Simulation summary

With r²SCAN, we obtain for Si₃GeSn₂ (P3m1) an average volume per atom of 25.2 Å^3/atom.

With r2SCAN+D3(BJ), we obtain for TaAgAl (Imma) an average volume per atom of 16.0 Å^3/atom.

With HSE06+D3(BJ), we obtain for HfNbSnS₆ (R3) an average volume per atom of 20.9 Å^3/atom.

Calculations on HfTi2O (Cmmm) with BEEF-vdW yield an average volume per atom of 14.7 Å^3/atom.

With r²SCAN, we obtain for Pd7Te (Fm-3m) an average volume per atom of 15.7 Å^3/atom.

With HISS, we obtain for HfRh₃ (R-3m) an average volume per atom of 14.8 Å^3/atom. In experiments on HfRh3 (Pm-3m), the volume is 14.96 Å³/atom (diffraction).

Calculations on Hf3Sb (Pm-3n) with r²SCAN yield an average volume per atom of 21.4 Å^3/atom.

With PET-OMat-S (machine-learned potential), we obtain for AuPt₂Zn (P4/mmm) an average volume per atom of 15.8 Å^3/atom.

With r²SCAN, we obtain for K2HfWO6 (Fm-3m) an average volume per atom of 12.9 Å^3/atom.

With HSE, we obtain for Pt₅Ge (P-1) an average volume per atom of 15.2 Å^3/atom.

Calculations on MgIn2Se4 (I422) with WC yield an average volume per atom of 25.3 Å^3/atom.

With HSE, we obtain for CuAgIn₄Sn₄ (Amm2) an average volume per atom of 24.2 Å^3/atom.

Calculations on Sc3GaN4 (Cmmm) (-0.5% biaxial strain in the (010) plane) with r²SCAN yield an average volume per atom of 11.0 Å^3/atom.

Calculations on kesterite Ag₂ZnSnTe₄ ((001) in-plane biaxial strain of +2.25%) with GGA-PBEsol yield an average volume per atom of 31.6 Å^3/atom.

With AM05, we obtain for GaAlP₂ (I-42d) an average volume per atom of 20.3 Å^3/atom.

With r²SCAN, we obtain for MgNi₄Sb (F-43m) an average volume per atom of 13.1 Å^3/atom.

With PET-OMat-S (machine-learned potential), we obtain for Au₃AsTe₄ (I-42m) an average volume per atom of 31.6 Å^3/atom.

Calculations on Zn₂Pb₂Bi₃As (C2) with PET-OMAD-S (machine-learned potential) yield an average volume per atom of 32.7 Å^3/atom.

Calculations on MnFe (Cmmm) with r²SCAN (remark: doubtful: it relaxed to a cell whose proportions differ from the given one's by over 8%) yield an average volume per atom of 12.7 Å^3/atom.

Calculations on Ti₂Rh (I4/mmm) (uniaxial strain ∥ [001]: -3%) with revTPSS yield an average volume per atom of 14.7 Å^3/atom.

Calculations on PrAgGa₂Al (I-4m2) with GGA-PBEsol yield an average volume per atom of 19.3 Å^3/atom.

With GGA-PBEsol, we obtain for CsBr (P63/mmc) an average volume per atom of 46.4 Å^3/atom.

Calculations on YRbO₂ (R-3m) with HSE yield an average volume per atom of 19.5 Å^3/atom.

With vdW-DF, we obtain for Cu₂CdSiO₄ (C2/m) an average volume per atom of 12.5 Å^3/atom.

Calculations on Pt₃Sn₂S₂ (R-3m) with PET-OMat-S (machine-learned potential) yield an average volume per atom of 20.8 Å^3/atom.

With HSE, we obtain for BaSnO₃ (R-3) an average volume per atom of 16.1 Å^3/atom. When BaSnO3 (Pm-3m) is measured, the volume is 13.87 Å³/atom (diffraction).

Calculations on Hf₂MoPd (Fm-3m) with PET-OMat-S (machine-learned potential) yield an average volume per atom of 18.0 Å^3/atom.

Calculations on Hf2Ru (P4/mmm) with GGA-PBEsol yield an average volume per atom of 18.1 Å^3/atom.

Calculations on CoGa₂Al₆ (P-62m) with GGA-PBEsol yield an average volume per atom of 15.6 Å^3/atom.

Calculations on ZrTiPt₂Si₂ (P-4m2) ((001) in-plane biaxial strain of -4.5%) with sX-LDA yield an average volume per atom of 16.6 Å^3/atom.

Calculations on Cu2TiAs2 (P-3m1) with GGA-PBEsol yield an average volume per atom of 15.6 Å^3/atom.

Calculations on BaSr₂MgO (P4/mmm) with LDA yield an average volume per atom of 29.1 Å^3/atom.